Simulation summary

[r2SCAN+rVV10] Ti2SiGe (Pmmm): heat of formation = -0.52 eV/atom
[DFT (LDA)] MgCdZnO₃ (P3m1, #156) (remark: doubtful: it includes the strain energy of another functional's geometry): heat of formation = -1.80 eV/atom
[optB88-vdW] ScHfSi (P6₃/mmc, #194) (remark: doubtful: it includes the strain energy of another functional's geometry): heat of formation = -0.48 eV/atom
[DFT-PBEsol] Ba₂ZrTiO₆ (P4/mmm, #123): heat of formation = -3.28 eV/atom
[rev-vdW-DF2] InAlN₂ (I4̄2d, #122) (remark: doubtful: it includes the strain energy of another functional's geometry): heat of formation = -0.76 eV/atom
[PET-OMat-S (machine-learned potential)] MgCdZr₂Ni₄In₂ (Amm2, #38): heat of formation = -0.27 eV/atom
[DFT-PBE] VCoSi (F4̄3m, #216): heat of formation = -0.56 eV/atom
[DFT-PBE] NbVP₂ (Imm2, #44): heat of formation = -0.92 eV/atom
[PET-OMAD-S (machine-learned potential)] α-tin monoselenide (Pnma, #62) (remark: doubtful: it includes the strain energy of another functional's geometry): heat of formation = -0.44 eV/atom [measured: formation enthalpy = -92 kJ/mol (298 K)]
[PBE+D3] Au₂S₃ (auric sulfide) (Fdd2, #43) (remark: doubtful: it includes the strain energy of another functional's geometry): heat of formation = 0.10 eV/atom
[PET-MAD-S 1.6 (machine-learned potential)] HfZrSiGe (Pmn2₁, #31): heat of formation = -0.84 eV/atom
[DFT (LDA)] Sr₂HfSnO₆ (I4/m, #87): heat of formation = -3.16 eV/atom
[MACE-MPA-0 (machine-learned potential)] BeZn (R3̄m, #166): heat of formation = 0.10 eV/atom
[DFT (LDA)] Ca₂ZrTiO₆ (I4/m, #87): heat of formation = -3.61 eV/atom
[PET-MAD-S 1.6 (machine-learned potential)] BiSeI (bismuth selenoiodide) (Pnma, #62): heat of formation = -0.57 eV/atom [measured: formation enthalpy = -102.4 kJ/mol (powder, 298 K, EMF with an ionic-liquid electrolyte)]
[DFT-r2SCAN] HfZr₂Si₃O₁₂ (P2, #3): heat of formation = -3.21 eV/atom